compound; symmetry; case; method; remark; result; experimental value
orthorhombic perovskite sodium tantalum oxide; No. 62; (001) slab, t_film = 10.9 Å; DFT (PBEsol); -; "average distance from each atom to its closest neighbor 1.993 Å; extent of the slab's atomic coordinates along the surface normal 10.27 Å; minimum distance between any two atoms 1.807 Å"; -
Bi₂S₂BrCl; No. 31; -; PET-MAD-S 1.6+D3(BJ) (machine-learned potential); -; atomic volume 27 Å³ per atom; -
In₃Al₂GaSb₆; No. 5; -; PET-OMAD-S (machine-learned potential); -; "Hill-averaged shear modulus GH 23.47 GPa; Young's modulus E in the Hill approximation 59.93 GPa; highest phonon frequency at q = 0 for the cell used in the calculation 294.2 cm^-1; excess enthalpy over a mechanical mixture of P4̄m2 InGaSb₂ and P4̄m2 InAlSb₂ 0.651 meV/atom; Poisson's ratio νH in the Hill approximation 0.277; Vickers hardness HV from an empirical formula 3.543 GPa"; -
Ba2F2ICl; P4mm; -; DFT (PBEsol); -; atomic volume 26 Å³ per atom; -
Ag₂TaNbO₆; No. 148; -; DFT (PBEsol); -; "lattice constant a 5.469 Å; lattice parameter c 13.82 Å"; -
Si6CSn3Ge2; Cm; -; GFN1-xTB (tight binding); -; bulk modulus K 99 GPa; -
In₄TeS₃; No. 6; -; RPBE+D3; -; calculated electronic band gap 1.2 eV; -
FeB-type titanium monosilicide; No. 62; -; CHGNet 0.3.0 (machine-learned potential); -; atomic volume 15 Å³ per atom; -
SrAg2As2; P4/nmm; (100) surface, 6.6 Å film; revPBE+D3(BJ); -; near-Fermi-level density of states (DOS, window half-width ≈ 0.2 eV) 0.418 states/eV per atom; -
HfZrO4; P21/m; (001) surface, 21.4 Å film; SevenNet-l3i5 (machine-learned potential); doubtful: the cells may differ in a second way, such as a distortion that only some of them made, so their differences needn't come from the stated change; E_surf 0.9 J/m^2; -
Ga₂AlN₃; No. 156; (112̄0) slab, t_film = 6.4 Å; RPBE; -; calculated electronic band gap 1.8 eV; Ga2AlN3 (alloy, P63mc): band gap = 4.09 eV (film, photoluminescence peak)
Sc₂InAlO₆; No. 146; Cd_Al defect, sublattice concentration 1/4; r2SCAN meta-GGA; -; "lattice constant a 5.286 Å; lattice parameter c 14.19 Å; avg. dopant–NN distance (6 neighbors) 2.220 Å; volumetric strain based on volume per atom 3.288 %"; -